Computed values

Experimentally, unstrained CoCO3 (R-3c) has a volume of 9.37 Å³/atom (diffraction).
Task: estimate the GGA-PBE result for CoCO3 (cobaltous carbonate) (R-3c) (-1.5% uniaxial strain along [0001]).
Answer: volume 9.5 Å³/atom

Q: What does PET-OMat-S (machine-learned potential) give for Ti2TaCo3 (Cm)?
A: The volume is 13.7 Å³/atom.

In the lab, SnSe (Fm-3m) shows a volume of 27.27 Å³/atom (diffraction).
Task: estimate the GGA-PBE result for rock-salt tin(II) selenide (Fm-3m).
Answer: volume 27.8 Å³/atom

Experimentally, Ga2Pt (Fm-3m) has a volume of 17.21 Å³/atom (diffraction).
Task: estimate the rSCAN result for CaF2-type Ga2Pt.
Answer: volume 17.4 Å³/atom

Task: estimate the GGA-PBEsol result for Ba2SrCaTi4O12 (I4/mmm).
Answer: volume 12.1 Å³/atom

Task: estimate the PET-OMat-S (machine-learned potential) result for MgSnN2 (magnesium tin nitride) (P3m1).
Answer: volume 14.5 Å³/atom

Task: estimate the GGA-PBEsol result for Al2CuCo2 (R3m).
Answer: volume 12.4 Å³/atom

Q: What does revPBE give for Pb3HgMgTe5 (R3m)?
A: The volume is 33.5 Å³/atom.